First-principles data

| Formula | Space group | Case | Functional | Remark | Result | measured |
|---|---|---|---|---|---|---|
| Cl4Cu2Zn | P-42m | - | AM05 | - | theoretical band gap 1.65 eV | - |
| F (elemental fluorine) | Cmce | at 3 GPa | DD-r2SCANH | - | theoretical smallest direct gap 11.80 eV | - |
| BaMg2As2O8 | R-3 | at 4.5 GPa | DFT (r2SCAN) | without LO-TO splitting | top optical phonon 923 cm⁻¹ | - |
| GeSi4Sn | P3m1 | -0.8% uniaxial strain along [0001] | DFT (PBEsol) | - | theoretical band gap 0.00 eV | - |
| Ge2C3 | I-4m2 | - | DFT (r2SCAN) | - | energy of formation 0.62 eV per atom | - |
| I6Sr2Zn | C2/m | - | rVV10 | - | energy of formation -1.64 eV per atom | - |
| RuNi2Al3 | P4/mmm | - | r2SCAN+rVV10 | - | theoretical band gap 0.00 eV | - |
| Ga2GeSe | I-42d | - | hybrid DFT (HSE06) | - | volume 24.0 Å³ per atom | - |
| BeSiN2 (beryllium silicon nitride) | I-42d | - | PET-MAD-S 1.6 (machine-learned potential) | - | volume 8.6 Å³ per atom | BeSiN2 (Pna21): volume 8.36 Å³/atom (diffraction) |
| CuHfMo | P4/nmm | - | PET-OMat-S (machine-learned potential) | - | elastic constant C44 74.18 GPa; Poisson's ratio (Hill average) 0.301; longitudinal speed of sound in a polycrystal 4.773 km/s; transverse speed of sound in a polycrystal 2.548 km/s; elastic Debye temperature 334.2 K | - |
| InLu2Mg2Y | P3m1 | - | DFT (LDA) | - | volume 23.9 Å³ per atom | - |
| CdZn3GeO6 | R3m | - | r2SCAN+D3(BJ) | doubtful: the gap is so narrow that the bands may be inverted | mean electron mass 0.12 electron masses | - |
| CuScTe2 | I-42d | - | SCAN+rVV10 | - | mean electron mass 1.37 electron masses | - |
| H6IrK2Na | Fm-3m | +1.6% biaxial strain in the (110) plane | OFR2 | - | volume 12.8 Å³ per atom | - |
| H5KRb4 | R-3m | on the lattice of Cs4KH5 | hybrid DFT (HSE06) | - | theoretical band gap 3.92 eV | - |
| BaSr | Cmmm | - | WC | - | lowest optical phonon at the zone centre (negative if imaginary) 51.53 cm⁻¹ | - |
| LaRu2B2 | Fddd | - | SevenNet-l3i5 (machine-learned potential) | - | shear modulus (Hill average) 28.93 GPa; Young's modulus (Hill average) 82.09 GPa; Poisson's ratio (Hill average) 0.419; longitudinal speed of sound in a polycrystal 5.130 km/s; transverse speed of sound in a polycrystal 1.917 km/s; elastic Debye temperature 260.9 K | LaRu2B2 (LaRu2B2-type orthorhombic, F222): Debye temperature 343 K (ceramic, calorimetric, heat capacity) |
| AlCoGe | P4/nmm | +2% biaxial strain in the (110) plane, other dimensions held | hybrid DFT (HSE06) | without LO-TO splitting | top optical phonon 337 cm⁻¹ | - |
| MgPdPt6 | Fm-3m | - | SG4 | - | lowest optical phonon at the zone centre (negative if imaginary) 92.57 cm⁻¹ | - |
| AsBaBiO6 | P312 | on the lattice of SrBiAsO6 | DD-r2SCANH | - | theoretical smallest direct gap 4.459 eV | - |
| AgAlScZn | F-43m | on the lattice of ScCuZnAl | DFT (r2SCAN) | - | lowest optical phonon at the zone centre (negative if imaginary) 147.1 cm⁻¹; electron-phonon coupling constant λ 0.259; electrons' mean free path at 300 K 12.88 nm | - |
| Se3Ta2 | P2_1/m | - | hybrid DFT (HSE06) | - | density of states within about 0.2 eV of the Fermi level 0.290 states/eV per atom | - |
| GaGePtRu | F-43m | - | hybrid DFT (HSE06) | - | theoretical band gap 0.00 eV | - |
| C2HfTa2 | Immm | - | DFT (r2SCAN) | - | volume 13.7 Å³ per atom | - |
| Be4HgSTe4 | R3m | - | DFT (r2SCAN) | without LO-TO splitting | top optical phonon 590 cm⁻¹ | - |
| PdScYZn | Amm2 | - | r2SCAN+SOC | - | energy of formation -0.61 eV per atom | - |
| RbLiZnS2 | C2/c | +3% biaxial strain in the (100) plane | OFR2 | - | volume 22.3 Å³ per atom | - |
| AsAu2BiCa2 | P3m1 | - | DFT (r2SCAN) | - | energy of formation -0.83 eV per atom | - |
| indium(III) antimonide-IV | Cmcm | -1.2% uniaxial strain along [001] | DFT (r2SCAN) | doubtful: it relaxed to a cell whose proportions differ from the given one's by over 8% | density of states within about 0.4 eV of the Fermi level 0.374 states/eV per atom; energy relative to the unstrained cell 0.404 meV/atom; uniaxial stress, positive in tension -0.535 GPa | - |
| Mg6SSe5 | C2/m | - | r2SCANh | - | theoretical smallest direct gap 3.241 eV | - |
| AlFeGe | P4/nmm | +4.5% shear strain between [110] and [001] | MS-PBEl | - | density of states within about 0.2 eV of the Fermi level 0.525 states/eV per atom; energy relative to the unstrained cell 3.247 meV/atom; shear stress 2.398 GPa | - |
| BiIO2Zn | I4mm | - | AM05 | - | lowest optical phonon at the zone centre (negative if imaginary) 49.66 cm⁻¹ | - |